First-principles data

Sr2FeH6(111) [Fm-3m, no. 225], t_film = 12.9 Å
functional: TPSS
remark: doubtful
electron affinity (EA): 0.84 eV

portlandite (CaH2O2)
functional: PBE+D3(BJ)
a: 3.588 Å
cell length c: 4.773 Å
density ρ: 2.312 g/cc
mean NN distance: 1.258 Å
mean interlayer spacing ⟨d⟩: 4.773 Å
experiment: a = 3.593, c = 4.918 Å (hexagonal, powder, phase in biochar gasified at 700 C, XRD Rietveld refinement), density 2240 kg/m³ (hexagonal, 298 K)

r-BN [R3m, no. 160], 2D form, 1 monolayer
functional: rev-vdW-DF2
electron affinity (EA): 1.68 eV
experiment: BN (cubic, F-43m): electron affinity -0.3 eV

cubic Ca2Ge, neutral Ge vacancy (V(Ge)), simulation box of 48 atoms
functional: r2SCAN
mean radial shift ⟨Δr⟩ of the defect's first neighbours (negative if inward): 0.123 Å
displacement d_max of the most displaced host atom: 0.123 Å

HfTiGe2Si2 [F222], (110) surface, 4.3 Å film
functional: optB88-vdW
N(E) within ~0.2 eV of E_F: 0.493 states/eV per atom

Ru2Pt(110) [C2/m, no. 12], t_film = 5.2 Å
functional: r2SCAN
remark: doubtful: it includes the strain energy of another functional's geometry
γ_surf: 2.78 J m-2

1T-NiTe2, neutral Te antisite on the Ni site (Te(Ni)), simulation box of 27 atoms
functional: PW91
N(E) within ~0.4 eV of E_F: 0.543 states/eV per atom

SnBiSbTe4 [R3m, no. 160], 2D form, 1 monolayer
functional: LDA
remark: doubtful
E_vac − E_VBM: 4.50 eV

ordered Ti0.5Zr0.5Te2 [P2/m, no. 10]
functional: rev-vdW-DF2
computed E_g: 0.00 eV

TaNiB2 [Pnma, no. 62]
functional: PBEsol
volume: 9.4 Å^3/atom
experiment: volume 9.58 Å³/atom (diffraction)

Mn [Fm-3m, no. 225]
functional: PET-OMat-S (machine-learned potential)
modulus of rigidity (Hill average): 60.37 GPa
Hill-averaged Young's modulus: 142.9 GPa
elastic stiffness constant C11: 96.37 GPa
elastic stiffness constant C12: 64.55 GPa
elastic stiffness constant C44: 134.4 GPa
Hill-averaged Poisson ratio: 0.183
experiment: Mn (I-43m): Young's modulus 200 GPa (293 K), Poisson's ratio 0.24 (polycrystal, derived from measured elastic moduli); Mn (complex cubic, I-43m): shear modulus 82.6 GPa (polycrystal)

zinc-blende InP [F-43m], neutral P vacancy, 32-atom cell
functional: PBE
remark: doubtful
cell spin magnetic moment: 0.324 μ_B
highest spin moment of any atom: 0.013 μ_B

1T-SnSe2 [P-3m1, no. 164]
functional: PBE+D3(BJ)
volume: 25.5 Å^3/atom
experiment: volume 25.73 Å³/atom (diffraction)

In3Ga4P5As2 [Cm, no. 8], neutral P vacancy (V(P)) (site 3 of 5), simulation box of 28 atoms
functional: r2SCAN+D4
computed largest gap near E_F: 0.231 eV
computed energy of the lowest unoccupied state relative to the highest occupied state: 0.000 eV

NbWSe4, Bi incorporated on the Nb sublattice (Bi(Nb)) in a sheet, 25% Bi-doped
functional: WC
N(E) within ~0.4 eV of E_F: 0.370 states/eV per atom

Nb4Zn2AgAl6Si3 [Pmm2, no. 25]
functional: PET-OMat-S (machine-learned potential)
modulus of rigidity (Hill average): 78.22 GPa
Hill-averaged Young's modulus: 195.0 GPa
maximum phonon frequency at Γ (simulation cell): 396.9 cm-1

Ta2NbCN2(010) [Amm2, no. 38], t_film = 9.2 Å
functional: PBE
WF: 4.51 eV

L12 AuCu3(111) [Pm-3m, no. 221], t_film = 4.3 Å
functional: PBE
remark: doubtful: it includes the strain energy of another functional's geometry
γ_surf: 1.04 J m-2

Ga2O3, slab model of the (100) surface, thickness ~12 Å, Al replacing the outermost Ga atoms
functional: HSE06@PBE
E_vac − E_VBM: 8.09 eV

ordered InP0.8As0.2 [R3m, no. 160]
functional: PBEsol
heat of formation: -0.20 eV/atom

HfSn2S4Se2 [P3m1, no. 156], neutral Se vacancy (V(Se)) (next to 3 Sn), pure-element reservoirs, 36-atom supercell
functional: PBE+D3(BJ)
formation energy: 1.40 eV

In2AlP3 [P3m1, no. 156], neutral interstitial Ar atom (Ar(i)), pure-element reservoirs, 24-atom supercell
functional: PBEsol
formation energy: 4.08 eV

MgCdSi2As4 [I-4]
functional: r2SCAN
volume: 23.6 Å^3/atom

CuPt-ordered GaAlAs2 [R3m], (11-20) surface, 6.0 Å film
functional: PBEsol
electron affinity (EA): 5.01 eV